DFT results

## trigonal Ge2Y2Te5 [P-3m1]
DFT (r2SCAN) results
CBM effective mass: 0.70 m0

## orthorhombic SiC [Ama2]
DFT (PBEsol) results
V/N: 11.1 Å³ per atom
experimental value: SiC (24-layer polytype, R3m): volume = 10.37 Å³/atom (diffraction)

## tetragonal Ca2PdHgO4 [P4/mmm]
DFT (PBEsol) results
ρ: 5.567 g/cm^3
mean NN distance: 2.100 Å
a-axis length: 3.845 Å
cell length c: 9.102 Å
⟨dNN⟩ (Ca site, 8-fold coordination): 2.692 Å

## hexagonal In3CuS3Te2 [P-62m]
DFT (PBEsol) results
lowest zone-centre optic mode frequency (negative when imaginary): -84.24 cm⁻¹

## rhombohedral HfZr2V2N5 [R-3m]
vdW-DF-cx results
V/N: 10.5 Å³ per atom

## hexagonal W2Mo5N7 [P-6m2], +2% biaxial strain in the (0001) plane
DFT (r2SCAN) results
a-axis length: 2.923 Å
cell length c: 19.79 Å
ρ: 10.72 g/cm^3
mean NN distance: 2.187 Å
minimum first-shell distance around N: 2.169 Å
maximum distance from N to its first-shell neighbors: 2.241 Å

## tetragonal Rb3NbO8 [I-42m]
DFT (PBEsol) results
ρ: 4.004 g/cm^3
mean NN distance: 1.860 Å
a-axis length: 7.058 Å
cell length c: 7.947 Å
mean radius of the first coordination shell around the rubidium site: 3.032 Å
experimental value: a = 7.061, c = 8.063 Å (single crystal, single-crystal X-ray diffraction)

## triclinic ZrGe2S2O4 [P1]
PBE+U results
directional harmonic mean hole mass ⟨1/mh*⟩⁻¹: 1.797 m0

## tetragonal Sr2ZrTiO6 [P4/mmm]
r²SCAN+rVV10 results
remark: doubtful: it includes the strain energy of another functional's geometry
enthalpy of formation: -3.57 eV/atom

## CdCl2-type NiCl2 [R-3m]
rev-vdW-DF2 results
ρ: 3.683 g/cm^3
mean NN distance: 2.384 Å
a-axis length: 3.450 Å
cell length c: 17.00 Å
⟨dNN⟩ (Ni site, 6-fold coordination): 2.384 Å
experimental value: density = 3.55 g/cm³, a = 3.48 Å

## hexagonal Bi2InGaO6 [P-6m2]
DFT (PBE) results
V/N: 14.9 Å³ per atom

## Tl4SnS4 [P-43m]
PBE0@PBE results
calculated direct gap Eg,dir: 2.559 eV
experimental value: Tl4SnS4 (P21/c): band gap = 1.31 eV

## AuF2, free-standing 2D crystal
DFT (PBEsol) results
mean NN distance: 2.093 Å
thickness excluding van der Waals radii: 1.457 Å
a-axis length: 4.760 Å
b-axis lattice constant: 6.016 Å
⟨dNN⟩ (Au site, 4-fold coordination): 2.093 Å

## trigonal In2Ga4As5Sb [P3m1], +1% uniaxial strain along [11-20]
DFT (PBEsol) results
V/N: 25.7 Å³ per atom

## orthorhombic Co2Ni3Si10 [Immm], -2% biaxial strain in the (001) plane
DFT (PBEsol) results
maximum distance from Ni to its first-shell neighbors: 2.356 Å
out-of-plane strain ε⊥ for the (001) orientation: 1.462 %

## LaNi2B2C [I4/mmm]
DFT (PBEsol) results
V/N: 11.4 Å³ per atom

## Ca2OsH6 [Fm-3m]
DFT (PBE) results
bulk modulus K: 59 GPa

## cubic Rb2S
GW (G₀W₀@LDA) results
calculated direct gap Eg,dir: 3.812 eV

## orthorhombic BaCaNb2O6 [Amm2]
DFT (PBEsol) results
enthalpy of formation: -2.92 eV/atom

## Pb5STe4 [I4/mmm], +1.5% biaxial strain in the (001) plane
GFN1-xTB (tight binding) results
elastic strain energy: 10.16 meV atom⁻¹
avg. in-plane stress (+ = tension): 3.695 GPa

## trigonal ThHf2O6 [P-31m]
DFT (PBEsol) results
V/N: 13.9 Å³ per atom

## tetragonal TaRuC2 [P4/mmm]
DFT (PBEsol) results
density of states within about 0.2 eV of the Fermi energy: 0.747 states/eV per atom
avg. Fermi velocity vF: 2.586 10⁵ m/s
degree of spin polarisation around EF: -11.87 %
max. atomic spin moment ms: 0.306 Bohr magnetons

## hexagonal Ti3Co3Ge2Si [P-6]
DFT (PBE) results
V/N: 13.5 Å³ per atom

## Mn2Fe3Co3 [Pmm2], +2.4% uniaxial strain along [100]
DFT (PBE) results
remark: doubtful
magnetic moment per atom: 0.36 μ_B/atom